DFT results

DFT (r2SCAN) predicts that Y<sub>4</sub>Pt<sub>4</sub>SnGe<sub>3</sub> (P-43m) has a cell volume per atom of 23 Å3/atom. rVV10 predicts that NbMoSi<sub>3</sub>C<sub>5</sub> (Cm) has a DOS near E<sub>F</sub> (about ±0.4 eV) of 0.502 states/eV per atom. DFT-PBEsol gives the neutral nitrogen vacancy in Cu<sub>2</sub>NF (P-4m2) (32-atom cell) an average outward relaxation of the first-neighbor shell around the defect of -0.231 Å and a maximum host-atom displacement Δr<sub>max</sub> of 0.495 Å. DFT-PBEsol gives a (10-10)-oriented Ta<sub>2</sub>WN<sub>3</sub> surface (P-62m) (4.5 Å film) an average nearest-neighbor distance of 1.986 Å, a geometric slab thickness excluding atomic radii of 3.322 Å and a minimum distance between any two atoms of 1.963 Å. HSE06@PBE predicts that CdZnSSe (R3m) has a theoretical largest eigenvalue gap in the neighborhood of the Fermi level of 2.130 eV and a theoretical highest occupied to lowest unoccupied eigenvalue gap of 2.130 eV. Experiment gives Cd0.5Zn0.5S0.5Se0.5 (wurtzite, P63mc) a band gap of 2.43 eV (film, 300 K, optical transmission). DFT-PBEsol gives Ti<sub>3</sub>SnO<sub>8</sub> (R-3) a D<sub>calc</sub> of 5.457 g/cm3, an average nearest-neighbor distance of 1.978 Å, a lattice parameter a of 6.990 Å, a length of lattice vector c of 8.420 Å, a mean nearest-neighbour (NN) distance of tin for a coordination number of 6 of 2.089 Å and a mean nearest-neighbour (NN) distance of titanium for a coordination number of 6 of 1.983 Å. EAM (force field) gives FePtNi2 (Pmmm) (remark: without LO-TO splitting) a top zone-centre optical mode of 295 cm⁻¹. PW91 gives a (10-10)-oriented hexagonal close-packed Ru surface (9.4 Å film) (remark: doubtful: it includes the strain energy of another functional's geometry) a surface energy of 3.0 J/m^2. SCAN predicts that a substitutional chlorine impurity at the oxygen site (4-fold site) in α-LiBO<sub>2</sub> (1 in 16) has a total magnetic moment per cell of 1 μ_B and a highest spin magnetic moment among all atomic sites of 0.277 μ_B. DFT-PBEsol predicts that B substituting for P in WP (P-6m2) (1 in 18) has a lattice parameter a of 3.195 Å, a length of lattice vector c of 3.184 Å, an avg. dopant–NN distance (6 neighbors) of 2.366 Å and a change in cell volume per atom of -1.242 %. DFT-PBEsol predicts that a (0 1 0)-oriented TiVO<sub>4</sub> surface (Cmmm) (13.1 Å film) (remark: doubtful: it includes the strain energy of another functional's geometry) has a surface energy of 0.5 J/m^2. DFT-PBEsol predicts that the (001) surface of TiO2 (Pnma) (13.5 Å film) has a surface energy of 0.8 J/m^2. Experimentally, TiO2 (rutile, P42/mnm) has a mean surface energy of 2.2 J/m² (surface enthalpy). DFT-PBEsol predicts that a substitutional indium impurity at the germanium site (site 2 of 2) in ordered Ge<sub>0.75</sub>Si<sub>0.25</sub>O<sub>2</sub> (C2) (1 in 6) has a substitution energy of 3.5 eV. DFT-PBE gives Ta substituting for Nb (next to 1 C and 5 N) in Nb3CN2 (I4/mmm) (16.7% Ta) (remark: doubtful) a DOS near E<sub>F</sub> (about ±0.4 eV) of 0.459 states/eV per atom. PW91 gives Au<sub>3</sub>CuSn<sub>4</sub> (C2/m) a cell volume per atom of 23 Å3/atom. DFT-PBE gives a substitutional bromine impurity at the sulfur site in La<sub>2</sub>Sb<sub>2</sub>TeS (P4/nmm) (1 in 4) (remark: doubtful) a substitution energy of 0.4 eV. DFT-PBE predicts that Fe (Fm-3m) (remark: doubtful) has a total magnetic moment per atom of 0.0 μB per atom. As measured, Fe (Im-3m) has a saturation moment per atom of 2.22 μB (bulk). DFT-PBEsol gives a substitutional lithium impurity at the beryllium site in chalcopyrite BeGeP<sub>2</sub> (1 in 8) a substitution energy of 1.2 eV. DFT-PBEsol gives the neutral nitrogen vacancy (site 1 of 4) in Hf<sub>4</sub>ZrCN<sub>4</sub> (Cm) (30-atom cell) an average outward relaxation of the first-neighbor shell around the defect of 0.061 Å and a maximum host-atom displacement Δr<sub>max</sub> of 0.080 Å. optB86b-vdW gives a (11-20)-oriented FeNiTe<sub>2</sub> surface (P-3m1) (7.8 Å film) (remark: doubtful) a DOS near E<sub>F</sub> (about ±0.2 eV) of 0.857 states/eV per atom. rSCAN predicts that a (0 0 1)-oriented InCl surface (Cmcm) (9.0 Å film) (remark: doubtful: it includes the strain energy of another functional's geometry) has a surface energy of 0.1 J/m^2. DFT-PBE predicts that a (0 1 0)-oriented Pb<sub>2</sub>O<sub>3</sub> surface (P2<sub>1</sub>/c) (5.8 Å film) has a surface energy of 0.4 J/m^2. PET-OMAD-S (machine-learned potential) gives the neutral silicon vacancy (site 3 of 4) in TiTaSi<sub>4</sub> (Amm2) (30-atom cell, from the pure elements) an E<sub>form</sub> of 1.1 eV. DFT-PBE predicts that a (100)-oriented film of Li<sub>2</sub>AgCd (about 11 Å thick ({110} on the underlying cubic axes)) has a vacuum work function of 3.4 eV.